Calculated properties

Formula; Symmetry; Case; Functional; Mean atomic volume [Å³/atom]; expt.
AgAuZnSiTe4; I-4; -; PBEsol; 28.9; -
Zr3S2Se2Te2; P3m1, no. 156; -; HSE06+D3(BJ); 24.4; -
CsBeCl3; Cmc2_1, no. 36; -; PBEsol; 29.0; -
InBPAs; P3m1; -; PET-OMAD-S (machine-learned potential); 19.1; -
Cs2TiSe3; Cmcm; +1% biaxial strain in the (010) plane; HSE06; 36.0; -
wurtzite GaAs; P63mc; +3% biaxial strain in the (11-20) plane; r2SCAN+D3(BJ)-ATM; 23.5; unstrained GaAs (F-43m): volume = 22.59 Å³/atom (diffraction)
CoNi2Cu; P4/mmm, no. 123; -; optPBE-vdW; 11.2; -
Au2In2BiSb; P-4m2; +1% biaxial strain in the (001) plane; r2SCAN+SOC; 26.0; -
LiFeF6; R-3, no. 148; -; PBEsol0; 11.6; -
TaNO; C2/m; -1.2% biaxial strain in the (100) plane; PET-OMAD-S (machine-learned potential); 13.2; unstrained TaNO (C2/m): volume = 13.51 Å³/atom (diffraction)
Cd2AsCl; I-42d, no. 122; -; HSE06; 30.0; -
CaPdAu4; F-43m, no. 216; -; LDA; 18.6; -